Calculated properties

r2SCAN run on Tl2ThSnTe4 (C2/m) finished: electronic permittivity by r2SCAN = 12.03
r2SCAN+rVV10 run on Li2WO3(TeO3) (R3) finished: density = 6.03 g/cm³, energy above competing phases = 44 meV/atom, cohesive energy = 5.13 eV/atom [measured: Li2WO3(TeO3) (P21/c): density = 5.729 g/cm³ (calculated from unit cell)]
r2SCAN with spin-orbit coupling run on Bi2InPSe3 (P3m1) finished: valley splitting of the valence edge in r2SCAN = 0.000 meV
r2SCAN run on Ba2ZnTeO6 (Fm-3m) finished: mean electron mass = 0.25 electron masses
r2SCAN run on PaOsPO (P4/nmm) finished: volume = 15 Å³ per atom
r2SCAN+rVV10 run on KCuSe (P63/mmc) finished: static permittivity = 9
r2SCAN+rVV10 run on BaBiBr (I4/mmm) finished: net moment = 0.0 μB per atom
HSE06 run on BaThS3 (Cmcm) finished: volume = 29 Å³ per atom
r2SCAN run on MgGa2S4 (I-4) finished: highest vibration at Γ, without the longitudinal shift = 368 cm⁻¹, strongest Raman line between 120 and 400 cm⁻¹ = 213 cm⁻¹, scattering efficiency of the strongest Raman line between 120 and 400 cm⁻¹ = 779.0 10⁻⁹ per cm and steradian, scattering efficiency of all the Raman lines between 120 and 400 cm⁻¹, longitudinal ones aside = 1257.8 10⁻⁹ per cm and steradian, share of the strongest Raman line between 120 and 400 cm⁻¹ in the spectrum's area = 59 %
r2SCAN run on BaCoP (P213) finished: energy of formation = -0.7 eV per atom
r2SCAN run on antiperovskite PdCu3N finished: volume = 11 Å³ per atom
r2SCAN+rVV10 run on Cs2K2ZnSb2 (R-3m) finished: net moment = 0.0 μB per atom
r2SCAN+rVV10 run on K2AgAsCl6 (I4/m) finished: calculated band gap = 1.9 eV
r2SCAN+rVV10 run on PdTl2H4 (I4/mmm) finished: volume = 15 Å³ per atom
phonons alone in PBEsol, at 300 K run on KCu2S2 (P-3m1) finished: mean free path of electrons at 300 K = 6.3 nm
HSE06 run on SrCdSnSe4 (Ama2) finished: calculated band gap = 2.5 eV [measured: SrCdSnSe4 (orthorhombic): band gap = 1.54 eV]
r2SCAN+rVV10 run on TaNb5Te4 (P4mm) finished: spin polarisation of the current, negative for the minority spin = 0.0 %, root-mean-square Fermi velocity = 5.56 10⁵ m/s, lowest plasma frequency of any direction = 1.43 eV, resistivity times mean free path = 17.2 10⁻¹⁶ Ω m², resistivity times mean free path, along the best axis = 12.1 10⁻¹⁶ Ω m², resistivity times mean free path, along the worst axis = 105.1 10⁻¹⁶ Ω m²
r2SCAN run on LiCu2Ge (Fm-3m) finished: density = 6.91 g/cm³, energy above competing phases = 16 meV/atom, cohesive energy = 3.48 eV/atom, states at Fermi level = 0.23 per eV per atom
PBEsol run on YZrB4 (P6/mmm) finished: resistivity at 300 K = 8 μΩ cm
r2SCAN run on HfRe2Si (Fm-3m) finished: width of the hyperbolic range of photon energy = 0.00 eV, chroma C* = 17, lightness L* = 63, redness a* = 5, yellowness b* = -16, least plasma energy over polarisations = 6.10 eV
an optimally tuned hybrid (PBE-based) run on LiBeAs (P4/nmm) finished: tuned share of exact exchange at short range = 26.8 %, spread of the Wannier function that it's tuned on = 3.17 Å²
r2SCAN run on NbZnAl2 (I4/mmm) finished: logarithmic mean energy of the phonons that couple = 25.9 meV, product of λ and the phonons' mean square energy in r2SCAN = 140 meV²
optB86b-vdW run on BiSCl (Pnma) finished: volume = 27 Å³ per atom [measured: volume = 25.79 Å³/atom (diffraction)]
r2SCAN run on TiFeB (P-62m) finished: energy of formation = -0.6 eV per atom
r2SCAN with spin-orbit coupling run on PbHfO3 (I4cm) finished: share of the conduction edge's spins on one axis in r2SCAN = 100 %, spin splitting at the conduction edge in r2SCAN = 4 meV, share of the valence edge's spins on one axis in r2SCAN = 85 %, spin splitting at the valence edge in r2SCAN = 11 meV, Rashba coefficient of the conduction edge in r2SCAN = 0.24 eV Å
r2SCAN run on ScTaOs2 (Fm-3m) finished: density = 15.68 g/cm³, energy above competing phases = -92 meV/atom, cohesive energy = 7.66 eV/atom, states at Fermi level = 0.09 per eV per atom
r2SCAN run on Ti2ReGa (Fm-3m) finished: net moment = 0.0 μB per atom
r2SCAN+rVV10 run on Ba5Zr5Ge2S19 (C2/m) finished: net moment = 0.0 μB per atom
r2SCAN+rVV10 run on BaSrTiGeO6 (Pmmm) finished: volume = 12 Å³ per atom
r2SCAN run on AgScTe4 (P21/c) finished: net moment = 0.0 μB per atom
r2SCAN run on Rb2HgTe2 (Cmc21) finished: electronic permittivity = 6.34
r2SCAN run on Zr3In4 (P4/mbm) finished: Fermi velocity = 2.35 10⁵ m/s